AsSiU₂ (Cmcm) by DFT-r2SCAN => volume 24.0 Å³/atom
InO₈RhV₂ (Pmma) by DFT-r2SCAN => volume 12.7 Å³/atom
Li2PtBi (F-43m), (210) surface by r²SCAN+rVV10 => surface energy 0.86 J/m2
La/BeSe(1 ML)/Si(110) by our DFT code (PBE) => electron barrier 1.11 eV, work of separation 4.84 J/m², pinning slope S 0.25
20 µm thick 3C-AlGa₃N₄ layer doped at 4 × 10¹⁵ cm⁻³ by VASP (mBJ) => breakdown voltage 4060 V, peak field at breakdown 2.82 MV/cm, log10 of the tunnelling current at breakdown -16.2 A/cm², field at which electrons ionise 10⁴ times per cm 3.87 MV/cm
rubidium hexafluoronickelate(IV) (Rb₂NiF₆) (Fm3̄m) by QSGW => calculated band gap 8.12 eV
Si: the Si(001) surface with 3 Cl, 1 P and 1 Si added, structure 96d2e9 by our DFT code (PBEsol) => energy from the start 0.38 eV
SiTe₆Zn₄ (C222) by DFT-HSE06 => calculated band gap 1.84 eV
Ag₆Cr₂O₉ (Fm3̄m) by r²SCAN+U => density 6.15 g/cm³, energy above competing phases 38 meV/atom
TlSbF6 (R-3) by DFT-r2SCAN => density 5.66 g/cm³, energy above competing phases -169 meV/atom, cohesive energy 3.71 eV/atom
GaSb doped to 10^19.35 cm⁻³ with zinc, grown at 400 °C in 10^−4 bar of hydrogen with the anion chemical potential a fraction 0.5 of the way from the anion-poor to the anion-rich limit, and subsequently annealed at 350 °C by our DFT code (r²SCAN) => log10 of the holes per cm³ 19.35, log10 of the solubility per cm³ 20.52, supersaturation -0.524 eV
BaCu₂Ga (R3̄m) by DFT-r2SCAN => volume 22.5 Å³/atom
SiH3NHCH3 at 250 °C by our DFT code (PBE-D3) => saddle energy on oxide 0.23 eV, reaction energy on oxide -0.52 eV, log10 of the exposure that coats the hole, in Pa·s 3.89
Cu₂GeSe₄Sr (Ama2) by r²SCAN+rVV10 => density 5.34 g/cm³, energy above competing phases 13 meV/atom, cohesive energy 3.94 eV/atom; vs experiment: density = 5.279 g/cm³ (orthorhombic, single crystal, from X-ray cell)
BrSe₂Tl₅ (I4/mcm), (001) surface by band alignment in G0W0 (on r²SCAN's bands) => ionisation energy by G0W0 4.75 eV, electron affinity by G0W0 at the most stable face 3.90 eV
Be in a 30 nm thick Ga₂₄In₁₂N₃₆ layer by VASP (PBE+U) => level above the valence edge 0.6493 eV, barrier to electron capture 0.430 eV, log10 of the SRH lifetime -6.53 s, log10 of the internal quantum efficiency at 10 A/cm² 1.83 %
GaSb:Be ([Be] = 10^17.3 cm⁻³, growth temperature 500 °C, anion share 0.2) by our DFT code (r²SCAN) => log10 of the holes per cm³ 19.04, log10 of the solubility per cm³ 19.89, supersaturation -0.534 eV
SSeZr (C2/m), (100) surface by r²SCAN+rVV10 => ionization energy 6.53 eV
ordered PdGa₀.₅Al₀.₅ (P2₁) by DFT-r2SCAN => density 8.84 g/cm³, energy above competing phases 0 meV/atom, cohesive energy 4.45 eV/atom, states at Fermi level 0.26 per eV per atom
wurtzite LaN (P63mc) by DFT-r2SCAN => volume 21.9 Å³/atom; vs experiment: LaN (Fm-3m): volume = 18.50 Å³/atom (diffraction)
−2% strained Pt/Rh/Pd(111) at 150 °C by our DFT code (PBE) => d-band centre -2.55 eV, lowest exchange energy with the second layer 0.20 eV, M-CO stretch of atop CO 497 cm⁻¹, desorption temperature 434 K, CO coverage 0.30 ML
TbAlCH (R3̄m), (101̄4) surface by DFT-r2SCAN => surface energy 1.40 J/m2
AlB2-type yttrium diboride (P6/mmm), (202̄1) surface by DFT-PBE => surface energy 1.99 J/m2
Br₂CDy₂ (R3̄m) by optB86b-vdW (remark: 4f levels left out) => calculated least direct gap 0.78 eV